| Compound | Space group | Case | measured | Functional | Remark | Result |
|---|---|---|---|---|---|---|
| Sc₂SiGeSe₆ | #146 | under biaxial strain of -4.5% in the (0001) plane | - | LDA | without LO-TO splitting | highest optical phonon frequency at Γ 465 cm-1 |
| cubic perovskite BaSiO3 | Pm-3m | - | BaSiO3 (amorphous): formation enthalpy = -376 kcal/mol (298 K, glassy) | RPA@r2SCAN | - | E_form -2.80 eV atom⁻¹ |
| Pb₈SSe₃Te₄ | #166 | - | - | PET-MAD-S 1.6 (machine-learned potential) | - | G_Hill 21.59 GPa; VRH Young's modulus 55.58 GPa; elastic constant C11 71.66 GPa; elastic constant C12 24.06 GPa; elastic constant C13 35.53 GPa; elastic constant C33 58.58 GPa |
| MgBi2S6 | C2/m | - | - | PBEsol | - | calculated smallest valence-to-conduction band gap at the same k-point 0.540 eV |
| FrK2I2Br | Cm | - | - | HSE06 | - | calculated band gap 4.61 eV |
| SrSi2-type BaSi₂ | - | - | BaSi2 (phase not stated): band gap = 1.3 eV (indirect, approximate) | HSE06 | - | calculated band gap 0.37 eV |
| SrAl₂TiO₆ | #148 | lattice parameters set to BaAl₂TiO₆ values | - | DD-r2SCANH | - | calculated band gap 6.68 eV |
| NiSe₂ | #164 | - | - | vdW-DF-cx | - | mean density of states in a window of roughly ±0.2 eV centred on EF 0.507 states/eV per atom; mean Fermi speed 4.954 10⁵ m/s |
| TiFeCoGa | #216 | - | - | HSE06 | without LO-TO splitting | highest optical phonon frequency at Γ 304 cm-1 |
| MoPAs | #36 | ε_biax = -2.25% in the (001) plane, all other strains zero | - | PBEsol | without LO-TO splitting | highest optical phonon frequency at Γ 466 cm-1 |
| Hg2Zn3Se4Te | R3m | -0.5% biaxial strain in the (0001) plane | - | SevenNet-l3i5+D3(BJ) (machine-learned potential) | - | strain energy 0.356 meV per atom; average in-plane stress (tensile positive) -0.437 GPa |
| Mn2InSbO6 | R3 | - | - | HSE06 | not the ground state | net magnetic moment μ 1.00 Bohr magnetons per atom |
| LuSbI₆ | #5 | - | - | HSE06+D3(BJ) | - | calculated smallest valence-to-conduction band gap at the same k-point 3.141 eV; hole effective mass mh* harmonically averaged over directions 0.905 m₀; G_Hill 8.85 GPa; VRH Young's modulus 22.23 GPa; ν_VRH 0.255 |
| Co3SiAl2 | P4/mmm | - | - | HSE12 | - | net magnetic moment μ 0.36 Bohr magnetons per atom |
| ZrTaMo2 | Fm-3m | on the lattice of ZrTaNb2 | - | r2SCAN | - | electron-phonon resistivity at 300 K 20.6 μΩ-cm |
| Sr3Sc2Li2O5Se2 | I4/mmm | - | - | PBEsol | - | electron effective mass 0.45 m₀ |
| B2 PdCu | Pm-3m | at 16 GPa | PdCu (Pm-3m) at ambient pressure: volume = 13.34 Å³/atom (diffraction) | MEAM (force field) | - | volume 11.8 Å^3/atom |
| Fr₂AsCl₅ | #107 | - | - | PBEsol | - | Debye temperature from elastic constants 114.5 K |
| MnSnF6 | P-1 | - | MnSnF6 (R-3): volume = 14.93 Å³/atom (diffraction) | r2SCAN | - | volume 14.5 Å^3/atom |
| double perovskite NaLa₂TaO₆ | - | [010]–[100] shear strain: +2.25% | - | DD-RSH-CAM | - | calculated band gap 7.10 eV |
| WMoRu₂ | #47 | - | - | PBEsol | - | mean density of states in a window of roughly ±0.2 eV centred on EF 1.045 states/eV per atom; mean Fermi speed 4.939 10⁵ m/s; G_Hill 135.6 GPa; VRH Young's modulus 356.0 GPa; isotropically averaged Drude plasma energy 8.689 eV; product of resistivity and electron mean free path, averaged over directions 4.467 10⁻¹⁶ Ω m² |
| SrCO3 | Imm2 | - | - | r2SCAN | - | lowest optical phonon frequency at Γ (imaginary shown as negative) 100.5 cm-1 |
| MgCdV₂O₇ | #5 | - | - | r2SCAN | - | ρ 4.056 g/cc; average nearest-neighbor distance 1.785 angstrom; cell parameter a 6.906 angstrom; lattice parameter b 8.679 angstrom; cell length c 4.923 angstrom; interaxial angle β in the conventional cell 103.4 deg |
| TaMoN2 | P321 | - | - | r2SCAN+SOC | - | mean density of states in a window of roughly ±0.4 eV centred on EF 0.485 states/eV per atom |